Calculated properties

## Pb₂ZrTiO₆ (PZT 50/50) (space group Pmm2), Pmm2 starting configuration
DFT-PBE results
ε(0): 142.7
experiment: PbZr0.5Ti0.5O3 (alloy): static permittivity 625 (bulk ceramic)

## CaF2 (space group Fm-3m)
DFT-PBEsol results
ε(0): 7.8
experiment: static permittivity 6.7

## CsCl-type potassium iodide, (110) plane strained biaxially by +2.4%, remaining dimensions unchanged
DFT-PBEsol results
ε(0): 11.5
experiment: unstrained KI (phase not stated): static permittivity 5.1 (single crystal, 293 K, at 1 kHz)

## HfO₂ (hafnia) (space group Pbcn)
DFT-PBEsol results
ε(0): 23.0
experiment: HfO2 (phase not stated): static permittivity 25 (gate dielectric)

## Cd₂MgSeTe₂ (space group Cm), uniaxial ε_[010] = +3%, ε_⊥ = 0
DFT-PBEsol results
remark: doubtful
ε(0): 10.6

## RbH (rubidium hydride) (space group Fm3̄m), at the lattice parameters of CsH
DFT-PBEsol results
ε(0): 12.8

## PtSr₂SO₆ (space group C2/m)
DFT-PBEsol results
ε(0): 9.9

## wurtzite gallium nitride (space group P6₃mc)
DFT-PBE results
ε(0): 10.9
experiment: static permittivity 9 (300 K)

## orthorhombic lithium magnesium nitride, biaxially strained by -4.5% in the (100) plane
DFT-PBEsol results
ε(0): 10.8

## TiO₂ (titanium dioxide) (space group Pnma), shear strain of +1.5% between the [100] and [010] directions
DFT-PBEsol results
ε(0): 13.1
experiment: unstrained TiO2 (rutile, P42/mnm): static permittivity 100 (ceramic)

## Mg₂SSe (space group P4̄m2), -0.5% strain applied along the [110] axis
DFT-PBEsol results
ε(0): 7.0

## γ-silver iodide, biaxially strained by +1.5% in the (001) plane
DFT-PBE results
ε(0): 7.6
experiment: unstrained AgI (zinc blende, F-43m): static permittivity 7

## Al₃AsSb₂ (space group I4̄m2)
DFT-PBEsol results
remark: doubtful
ε(0): 13.2

## AlGaP2 (space group P3m1)
DFT-PBEsol results
ε(0): 11.6

## HgKRbO₂ (space group I4mm), +1.2% strain applied along the [001] axis
DFT-PBE results
ε(0): 7.7

## cubic boron antimonide
DFT-PBE results
ε(0): 12.1

## NaCsF₂ (space group R3̄m), biaxially strained by +1.5% in the (0001) plane
DFT-PBE results
ε(0): 14.2

## MgZnO2 (space group R-3m), -3% uniaxial strain along [0001], other dimensions held
DFT-PBEsol results
ε(0): 14.2

## Mg₃SSeTe (space group P3m1)
DFT-PBEsol results
ε(0): 7.6

## Ba2ZnWO6 (space group Fm-3m), +2.4% uniaxial strain along [110]
DFT-PBEsol results
ε(0): 36.1
experiment: unstrained Ba2ZnWO6 (Fm-3m): static permittivity 28.1 (ceramic, at 8 GHz, sintered at 1340 C)

## antifluorite dipotassium oxide, -0.8% strain applied along the [111] axis
DFT-PBEsol results
ε(0): 8.6
experiment: unstrained K2O (Fm-3m): static permittivity 16 (at 450 MHz)

## Sc₂O₃ (scandia) (space group R3̄c), at the lattice parameters of Ga₂O₃
DFT-PBEsol results
ε(0): 13.8
experiment: unstrained Sc2O3 (Ia-3): static permittivity 14

## B1 magnesium oxide, biaxially strained by +4.5% in the (111) plane
DFT-PBEsol results
ε(0): 13.0
experiment: unstrained MgO (halite, Fm-3m): static permittivity 9.7

## GaScN₂ (space group R3̄m), biaxially strained by +1% in the (0001) plane
DFT-PBE results
ε(0): 58.8